Simulation summary

ordered Si₀.₅Ge₀.₃₇₅Sn₀.₁₂₅ in Amm2, #38 by r²SCAN => average volume per atom 22.7 Å³ per atom
BaF2 in P63/mmc, at 8 GPa by PET-MAD-S 1.6 (machine-learned potential) => average volume per atom 15.1 Å³ per atom [measured: BaF2 (Fm-3m) at ambient pressure: volume 19.86 Å³/atom (diffraction)]
F₆SrW in P312, #149 by r²SCAN => average volume per atom 16.9 Å³ per atom
Cd₂S₂SnTe in P3̄m1, #164 by PBEsol => average volume per atom 23.4 Å³ per atom
C₁₂H₁₄N₄O₆Zn in P1̄, #2, P = 0.5 GPa by r²SCAN+D3(BJ) => average volume per atom 9.0 Å³ per atom [measured: C12H14N4O6Zn (P-1) at ambient pressure: volume 9.92 Å³/atom (293 K, diffraction)]
LaPt₂Sn₂ in P4/nmm, #129 by PBEsol => average volume per atom 22.2 Å³ per atom
AsITe in P2₁/m, #11, (100)-plane biaxial strain: +1.2% by HSE06+D3 => average volume per atom 33.6 Å³ per atom
CaWO4 in I41/a, +2% biaxial strain in the (100) plane by PBEsol => average volume per atom 13.1 Å³ per atom [measured: unstrained CaWO4 (I41/a): volume 13.02 Å³/atom (298 K, diffraction)]
C₂H₆Zn in P2₁/c, #14, P = 0.5 GPa by rVV10 => average volume per atom 9.2 Å³ per atom [measured: C2H6Zn (P21/c) at ambient pressure: volume 10.61 Å³/atom (150 K, diffraction)]
CeSeF in P63/mmc by PBEsol => average volume per atom 19.4 Å³ per atom
AuSnSb in P213 by PET-MAD-S 1.6 (machine-learned potential) => average volume per atom 24.9 Å³ per atom
Ir₂Mg₃Sc₃ in P6̄2m, #189 by LDA => average volume per atom 18.7 Å³ per atom
AlRu₆Ti₅ in Immm, #71 by HSE12 => average volume per atom 14.0 Å³ per atom
CCrN₂Ti₂ in Fmm2, #42 by HSE06 => average volume per atom 9.4 Å³ per atom
ScSeTe in P1̄, #2 by SevenNet-l3i5 (machine-learned potential) => average volume per atom 26.8 Å³ per atom
CoIr₂V in Pmmn, #59 by PET-OMat-S (machine-learned potential) => average volume per atom 13.1 Å³ per atom
ordered KZr₀.₅Ti₀.₅O₃ in Cm, #8, uniaxial strain ε = -0.8% along [100] by r²SCAN+rVV10 => average volume per atom 13.2 Å³ per atom
GeSnSSe3 in Cm by r²SCAN+rVV10 => average volume per atom 24.0 Å³ per atom
Pt₂Si₆Ti in P3̄m1, #164 by PBEsol => average volume per atom 15.9 Å³ per atom
Sc2HfZr2Co2 in P1, +1% uniaxial strain along [100] by PET-OMat-S (machine-learned potential) => average volume per atom 19.6 Å³ per atom
C14 TiCr2 in P63/mmc, at 3 GPa by r²SCAN+rVV10 => average volume per atom 13.0 Å³ per atom [measured: TiCr2 (P63/mmc) at ambient pressure: volume 14.05 Å³/atom (diffraction)]
Ag2SbAlSe4 in Ama2 by MACE-MPA-0 (machine-learned potential) => average volume per atom 28.5 Å³ per atom
ordered MoReS₀.₅Se₃.₅ in Cm, #8, uniaxial strain ε = +1.6% along [001] by rev-vdW-DF2 => average volume per atom 20.3 Å³ per atom
NaCa2Ga4 in Immm, -2.25% biaxial strain in the (100) plane by MACE-MPA-0 (machine-learned potential) (remark: doubtful: it relaxed to a cell whose proportions differ from the given one's by over 8%) => average volume per atom 23.6 Å³ per atom
RuY in Pm3̄m, #221 by WC => average volume per atom 19.0 Å³ per atom
AsB₄NP₂ in Pmm2, #25 by LDA => average volume per atom 10.3 Å³ per atom
Cu₃La₂O₆Y in C2/m, #12, (001)-plane biaxial strain: -1.5% by SevenNet-l3i5 (machine-learned potential) => average volume per atom 17.3 Å³ per atom
Au₃InSn₂ in P6/mmm, #191 by MACE-MPA-0 (machine-learned potential) (remark: doubtful: it relaxed to a cell whose proportions differ from the given one's by over 8%) => average volume per atom 25.2 Å³ per atom
Ge₃Ti₄V in I4/mcm, #140, uniaxial strain ε = -2.4% along [110] by PBEsol => average volume per atom 14.8 Å³ per atom
LaNOV in P4/mmm, #123 by PET-OMat-S (machine-learned potential) => average volume per atom 15.3 Å³ per atom
Mg8Ag6AlGa in I4/mmm by HISS => average volume per atom 18.6 Å³ per atom
InMg₅Ni in P4/mmm, #123 by PBEsol => average volume per atom 20.2 Å³ per atom